Computed values

formula	space group	method	remark	result	experimental value
CaZnPH	P3m1	HSE06	-	theoretical band gap 1.82 eV	-
MgPtO3	R3c	r2SCAN	-	density 8.46 g/cm³; energy above competing phases 21 meV/atom; cohesive energy 4.76 eV/atom	-
RbPbBr3	R-3	HSE06	-	theoretical least direct gap 4.40 eV; theoretical band gap with spin-orbit coupling 3.63 eV	-
KLiPdAs2	Cmcm	r2SCAN+rVV10	-	energy of formation -0.59 eV/atom	-
Ca2TlIn3	P3m1	r2SCAN	-	share of sunlight that a flat surface absorbs 39 %; plasmonic quality −ε1/ε2 at 300 nm 1.07; reflectance at 300 nm 64 %; transmittance of daylight through a film 10 nm thick 11 %	-
Ge2PoI2	R3m	r2SCAN	-	electronic permittivity 11.15	-
Ga5 Pd1 Sr3	P-62m, #189	r2SCAN	-	width of the hyperbolic range of photon energy 0.18 eV; chroma C* 20; lightness L* 80; redness a* -1; yellowness b* 20; least plasma energy over polarisations 3.14 eV	-
B1 C1 Ca2 F3	Cmce, #64	r2SCAN+rVV10 with independent particles and HSE06's gap, where absorption reaches 1 per μm	by direct transitions alone, 0.03 eV above the indirect gap	photon energy at which absorption reaches 1 per μm 1.85 eV	-
Ni3 O6 Zn1	R3, #146	r2SCAN+U	-	theoretical band gap 1.06 eV	-
potassium tetrachloroplatinate(II) (K2PtCl4)	P4/mmm, #123	r2SCAN	without LO-TO splitting	top optical phonon 328 cm-1	highest zone-centre phonon = 333 cm⁻¹ (powder, Raman)
F7 H1 Si1 Sr1	P1, #1	HSE06	-	theoretical band gap 9.38 eV	-
M-fergusonite samarium niobate	-	r2SCAN, quasi-harmonic to first order	-	mean linear thermal expansion at 300 K by r2SCAN 11.7 10⁻⁶/K; mean linear thermal expansion from 300 to 1000 K by r2SCAN 12.8 10⁻⁶/K; mean Grüneisen parameter at 300 K by r2SCAN 1.82; thermal pressure coefficient at 300 K by r2SCAN 4.45 MPa/K	-
Hf2NbP2N	R3m	r2SCAN	-	energy of formation -1.42 eV/atom	-
Ag2 Mg1 Ru1 Sc1	I4mm, #107	r2SCAN	-	energy of formation -0.26 eV/atom	-
Ba1 Ge3 Pt1	I4mm, #107	r2SCAN	-	resistivity at 300 K of a square wire 8 nm wide in r2SCAN 37.9 μΩ cm	-
Cs2 Ge5 Lu3 Zn5	P3m1, #156	r2SCAN	-	net moment 0.00 μB/atom	-